{"compound": "rhombohedral ZrLuPSe", "space_group": "R3m", "method": "HSE06", "computed band gap [eV]": 0.0}
{"compound": "orthorhombic ZnSiN₂", "space_group": "Pna2₁", "system": "+5.4% shear strain between [001] and [100]", "method": "optB86b-vdW", "computed band gap [eV]": 3.4}
{"compound": "Mg2Cd3S3Se2", "space_group": "R3m", "system": "-1.5% biaxial strain in the (0001) plane", "method": "HSE03", "computed band gap [eV]": 1.7}
{"compound": "Zr8CN", "space_group": "Fm-3m", "method": "PBEsol", "computed band gap [eV]": 0.0}
{"compound": "Mg3Cu2In", "space_group": "P4/mmm", "system": "on the lattice of Mg3Au2In", "method": "r2SCAN", "computed band gap [eV]": 0.0}
{"compound": "rhombohedral ZnMgSe₂", "space_group": "R3m", "system": "-1.2% biaxial strain in the (0001) plane", "method": "PBEsol+D3(BJ)", "computed band gap [eV]": 1.6}
{"compound": "monoclinic Zr₂P₂O", "space_group": "C2/m", "system": "-3% biaxial strain in the (100) plane, other dimensions held", "method": "HISS+SOC", "computed band gap [eV]": 0.0}
{"compound": "tetragonal GaTi₃N", "space_group": "P4/mbm", "method": "PBEsol", "computed band gap [eV]": 0.0}
{"compound": "Ca2PtSe", "space_group": "R-3m", "system": "on the lattice of Ba2PtSe", "method": "HSE06", "computed band gap [eV]": 1.5}
{"compound": "orthorhombic CaRbCsClI₃", "space_group": "Imm2", "method": "DD-RSH-CAM", "computed band gap [eV]": 6.5}
{"compound": "trigonal HfZnN₂", "space_group": "P3m1", "system": "+4.5% uniaxial strain along [0001], other dimensions held", "method": "evGW0@r2SCAN", "computed band gap [eV]": 3.1}
{"compound": "Ti3Mo", "space_group": "Cmmm", "method": "HSE06", "computed band gap [eV]": 0.0}
{"compound": "tetragonal NiPtSi", "space_group": "P4/nmm", "method": "r2SCAN", "computed band gap [eV]": 0.0, "lab value": "NiPtSi (P-62m): band gap 0 eV (metallic, no gap)"}
{"compound": "tetragonal La₂GeMoO₈", "space_group": "I4̄", "system": "+2.4% biaxial strain in the (001) plane", "method": "HSE06", "computed band gap [eV]": 3.9}
{"compound": "B-Ta₂O₅", "method": "HISS", "computed band gap [eV]": 5.5, "lab value": "Ta2O5 (phase not stated): band gap 4.0 eV (n-type)"}
{"compound": "orthorhombic NaK₂Br₃", "space_group": "Immm", "method": "rSCAN", "computed band gap [eV]": 4.8}
{"compound": "beta′-MoO₃", "system": "+2% biaxial strain in the (001) plane, other dimensions held", "method": "DD-r2SCANH", "computed band gap [eV]": 2.8, "lab value": "unstrained MoO3 (Pnma): band gap 2.9 eV (direct)"}
{"compound": "tetragonal GaScN₂", "space_group": "P4/nmm", "method": "HSE06", "computed band gap [eV]": 1.5}
{"compound": "monoclinic La₄Se₅S", "space_group": "Pm", "method": "DD-RSH-CAM", "computed band gap [eV]": 1.7}
{"compound": "trigonal IrLiCs₂Br₆", "space_group": "P3̄m1", "method": "DD-PBE0", "computed band gap [eV]": 4.3}
{"compound": "cubic AlZnSc₂", "space_group": "Fm3̄m", "method": "HSE06", "computed band gap [eV]": 0.0}
{"compound": "chalcopyrite ZnSiAs₂", "method": "MN15-L", "computed band gap [eV]": 1.4, "lab value": "band gap 1.7 eV (chalcopyrite, 300 K, direct)"}
{"compound": "hcp Cd", "system": "at 3 GPa", "method": "HSE06", "computed band gap [eV]": 0.0, "lab value": "Cd (P63/mmc) at ambient pressure: band gap 0 eV (a metal, no gap)"}
{"compound": "tetragonal ZnRh₃W₂", "space_group": "P4/mmm", "method": "HISS", "computed band gap [eV]": 0.0}
{"compound": "trigonal PbLaSbO₆", "space_group": "P312", "method": "evGW0@PBEsol", "computed band gap [eV]": 3.8}
{"compound": "trigonal BeSe", "space_group": "P3̄m1", "method": "PBEsol+D3(BJ)", "computed band gap [eV]": 4.0, "lab value": "BeSe (F-43m): band gap 4.2 eV"}
{"compound": "tetragonal TiGeO₄", "space_group": "I4̄m2", "method": "HSE06", "computed band gap [eV]": 4.1}
{"compound": "GaAlS3", "space_group": "Cc", "method": "SOGGA11-X", "computed band gap [eV]": 5.3}
{"compound": "tetragonal Al₂CuLiTe₄", "space_group": "I4̄", "method": "PBEsol", "computed band gap [eV]": 1.6}
{"compound": "trigonal CdSr₂I₆", "space_group": "P3̄1m", "system": "at 1.5 GPa", "method": "B1WC", "computed band gap [eV]": 3.2}
{"compound": "MgPd2Ga", "space_group": "P63/mmc", "method": "PBEsol", "computed band gap [eV]": 0.0}
{"compound": "orthorhombic Sb₂Se₃", "space_group": "Pnma", "method": "PBEsol+D3(BJ)", "computed band gap [eV]": 0.9, "lab value": "band gap 1.2 eV (orthorhombic)"}